| Crystal | Space group | System | Theory | Remark | Highest-frequency Γ mode without LO–TO splitting [cm^-1] | expt. |
|---|---|---|---|---|---|---|
| ε-InSe | P-6m2 | - | PET-OMAD-S+D3(BJ) (machine-learned potential) | without LO-TO splitting | 229 | highest zone-centre phonon = 226 cm⁻¹ (Raman scattering) |
| zinc-blende SiGe | F-43m, #216 | -0.5% (001) biaxial strain | MACE-MPA-0 (machine-learned potential) | without LO-TO splitting | 321 | Si0.5Ge0.5 (diamond-type random alloy, Fd-3m): highest zone-centre phonon = 490 cm⁻¹ (film, 300 K, Raman scattering) |
| SnGe | F-43m, #216 | at 6 GPa | GFN1-xTB (tight binding) | without LO-TO splitting | 261 | - |
| InLi2La | Fm-3m, #225 | at 1 GPa | DFT-PBE | without LO-TO splitting | 306 | - |
| AlIrRuTi | P4mm, #99 | +2% axial strain in the [110] direction | DFT-PBE | without LO-TO splitting | 395 | - |
| Ga4In4P5As3 | P1, #1 | - | PET-MAD-S 1.6 (machine-learned potential) | without LO-TO splitting | 344 | - |
| Pb2ScTaO6 | Amm2 | - | MACE-MPA-0 (machine-learned potential) | without LO-TO splitting | 710 | Pb2ScTaO6 (Fm-3m): highest zone-centre phonon = 823 cm⁻¹ (single crystal, Raman scattering) |
| Al2Ga2PAs3 | P-4m2, #115 | (001) in-plane biaxial strain of +1%, no out-of-plane cell relaxation | DFT (r2SCAN) | without LO-TO splitting | 417 | - |